According to r²SCAN, Sr4RhAu (space group #59) (periodic 2/2 multilayer) has a volume of 34.4 Å³/atom.

According to PBEsol+SOC, B2 VRu (space group #221) has a density of states within about 0.4 eV of the Fermi level of 1.631 states/eV per atom.

According to MACE-MPA-0 (machine-learned potential), Ti2CuAl3 (space group P-6m2) has a formation energy of -0.32 eV/atom.

At the HSE level, Mo3Rh (space group Pm-3n) shows a density of states within about 0.4 eV of the Fermi level of 0.983 states/eV per atom.

At the mBEEF level, Pd3Cu2Sb (space group #65) (remark: doubtful: it includes the strain energy of another functional's geometry) shows a formation energy of -0.32 eV/atom.

At the GGA-PBEsol level, ordered Ba0.5Sr0.5AuSi (space group #187) (periodic 4/4 multilayer) shows a volume of 25.0 Å³/atom.

According to GGA-PBEsol, NiSiGe (space group P4/nmm) (1 + 1 superlattice) has a bulk modulus of 140 GPa.

At the PET-OMAD-S (machine-learned potential) level, ordered HfZrCSe0.5S0.5 (space group #156) (periodic 2/2 multilayer) shows a shear modulus (Hill average) of 108.7 GPa, a Young's modulus (Hill average) of 266.0 GPa, a Poisson's ratio (Hill average) of 0.224, a longitudinal speed of sound in a polycrystal of 5.765 km/s, a transverse speed of sound in a polycrystal of 3.439 km/s and an elastic Debye temperature of 457.2 K.

At the r2SCAN+rVV10 level, V2CoIrNi2Si6 (space group Pc) (2 + 2 superlattice) shows a theoretical band gap of 0.30 eV.

According to GGA-PBEsol, NbNi (space group #51) has a formation energy of -0.17 eV/atom. In experiments on NbNi (phase not stated), the formation enthalpy is -45.2 kJ/mol, or -0.234 eV/atom.

At the SevenNet-0 (machine-learned potential) level, ordered Ga2Se2Te0.5S0.5 (space group #44) (periodic 1/1 multilayer) shows a shear modulus (Hill average) of 11.80 GPa, a Young's modulus (Hill average) of 29.83 GPa, a highest zone-centre vibration of the computed cell of 335.0 cm⁻¹, a Poisson's ratio (Hill average) of 0.264, a longitudinal speed of sound in a polycrystal of 2.946 km/s and a transverse speed of sound in a polycrystal of 1.669 km/s.

According to HSE, YOs2 (space group #227) has a formation energy of -0.23 eV/atom. In the lab, YOs2 (P63/mmc) shows a formation enthalpy of -74.4 kJ/mol, or -0.257 eV/atom (powder, direct synthesis calorimetry at 1473 K).

According to r²SCAN, AuAlSn (space group #59) (periodic 2/2 multilayer) has a formation energy of -0.23 eV/atom.

According to GGA-PBEsol, NbCoNi4 (space group #216) has a density of states within about 0.4 eV of the Fermi level of 1.052 states/eV per atom, a spin polarisation near the Fermi level of -42.46 % and a largest spin moment on one atom of 1.361 μB.

According to GGA-PBEsol, FeNiGe2 (space group #191) (periodic 2/2 multilayer) has a density of 7.825 g/cm³, a mean distance to the nearest neighbour of 2.433 Å, a lattice constant a of 4.935 Å, a lattice constant c of 15.68 Å, a mean distance from Fe to its 10 nearest neighbours of 2.459 Å and a mean distance from Ni to its 10 nearest neighbours of 2.455 Å.

At the r²SCAN level, Hf2Ti3Rh (space group #166) shows a lattice constant a of 5.541 Å, a lattice constant c of 12.14 Å, a density of 9.311 g/cm³, a mean distance to the nearest neighbour of 2.721 Å and a mean distance from Ti to its 12 nearest neighbours of 2.905 Å.

According to WC, NaSrHgBi (space group #216) has a formation energy of -0.63 eV/atom.

At the MACE-MPA-0 (machine-learned potential) level, ordered Y3Hf0.5Ti0.5O (space group #123) (periodic 1/1 multilayer) shows a formation energy of -1.10 eV/atom.

According to HSE, CsAuHgTe2 (space group #67) has a lattice constant a of 7.347 Å, a lattice constant b of 14.77 Å, a lattice constant c of 7.192 Å, a density of 6.687 g/cm³, a mean distance to the nearest neighbour of 2.935 Å and a mean distance from Te to its 3 nearest neighbours of 2.785 Å.

At the DFT-LDA level, Lu4Sb2BiAs (space group R-3m) (1 + 1 superlattice) shows a density of states within about 0.4 eV of the Fermi level of 0.180 states/eV per atom.

According to GGA-PBEsol, wurtzite GaN has a shear modulus (Hill average) of 108.2 GPa, a Young's modulus (Hill average) of 272.4 GPa, an elastic constant C11 of 346.1 GPa, an elastic constant C12 of 127.3 GPa, an elastic constant C13 of 91.66 GPa and an elastic constant C33 of 383.1 GPa. As measured, it has a shear modulus of 121 GPa (wurtzite, single crystal, indentation), a Young's modulus of 295 GPa (nanoindentation), a C11 of 390 GPa (single crystal, 300 K), a C12 of 145 GPa (wurtzite, single crystal, bulk), a C13 of 106 GPa (wurtzite, single crystal, bulk) and a C33 of 398 GPa (wurtzite).

At the HSEsol level, ordered CaAlGaSn0.5Ge0.5 (space group #65) (periodic 1/1 multilayer) shows a density of states within about 0.4 eV of the Fermi level of 0.344 states/eV per atom.

According to WC, YSeS (space group Pmmm) (1 + 1 superlattice) (remark: doubtful: it includes the strain energy of another functional's geometry) has a formation energy of -1.78 eV/atom.

According to r²SCAN, CeSnO4 (space group P4/mmm) (1 + 1 superlattice) has a mean electron effective mass of 0.31 m_e.

At the r²SCAN level, Ru2CuAl2 (space group I4mm) shows a formation energy of -0.39 eV/atom.

At the r2SCAN+rVV10 level, a sheet of CoSe shows a theoretical band gap of 0.00 eV.

At the SevenNet-0+D3(BJ) (machine-learned potential) level, Zn2HfSnO6 (space group #146) (periodic 2/2 multilayer) shows a formation energy of -2.18 eV/atom.

At the GGA-PBEsol level, TiAg3 (space group #59) shows a volume of 16.4 Å³/atom.

According to OFR2, MnNbCo4 (space group #51) (periodic 2/2 multilayer) has a density of states within about 0.4 eV of the Fermi level of 1.135 states/eV per atom, a spin polarisation near the Fermi level of -32.54 % and a largest spin moment on one atom of 3.605 μB.

At the MS2 level, WPtCu (space group #129) shows a density of states within about 0.4 eV of the Fermi level of 0.426 states/eV per atom.

At the GGA-PBEsol level, Mo2RuPtSi2 (space group #26) (periodic 1/1 multilayer) shows a density of states within about 0.4 eV of the Fermi level of 0.738 states/eV per atom.

According to HSE, paramontroseite VO2 (remark: doubtful: it includes the strain energy of another functional's geometry) has a formation energy of -2.50 eV/atom. As measured, VO2 (P21/c) has a formation enthalpy of -176 kcal/mol (298 K).